[rev-vdW-DF2] V3S2Te4 (space group P3m1), spins ferromagnetic: lattice parameter a = 3.417 Å, unit-cell parameter c = 20.06 Å, ρ = 5.955 g/cc, average nearest-neighbor distance = 2.589 Å
[DFT (PBEsol)] rhombohedral Cs3In3Sb2 (space group R-3m, No. 166): volume per atom = 36.9 A^3/atom
[DFT (PBEsol)] monoclinic In3GaAl2As6 (space group Cm, No. 8), (001) in-plane biaxial strain of +2.4%, no out-of-plane cell relaxation: median optical transition energy = 2.928 eV, E_strained − E_unstrained = 12.25 meV atom⁻¹, average in-plane stress (σxx + σyy)/2 (tensile > 0) = 3.192 GPa
[r2SCAN meta-GGA] orthorhombic Ba3Ni (space group Cmmm, No. 65): formation energy from the elements = 0.08 eV/atom
[HSE06 hybrid DFT] orthorhombic Na6O2ClBr (space group Cmmm, No. 65): volume per atom = 18.5 A^3/atom
[HSE06+D3] monoclinic C16H12Te2 (space group P21, No. 4): calculated min. direct gap = 2.777 eV, hole effective mass (harmonic mean over directions) = 2.491 mₑ
[AM05] MgCdZnHgSe4 (space group Pmm2): formation energy from the elements = -0.65 eV/atom
[HSE06+D3] monoclinic C13H6Cl2N3O2 (space group P21/c, No. 14), (001)-plane biaxial strain: -1.5%: lattice parameter a = 6.969 Å, lattice constant b = 15.60 Å, unit-cell parameter c = 12.64 Å, ρ = 1.643 g/cc, average nearest-neighbor distance = 1.206 Å, distance from nitrogen to the closest atom in its first coordination shell = 1.041 Å [measured: C13H6Cl2N3O2 (P21/c): a = 7.134 Å (single crystal, 293 K, single-crystal X-ray diffraction, on the paper's own axes)]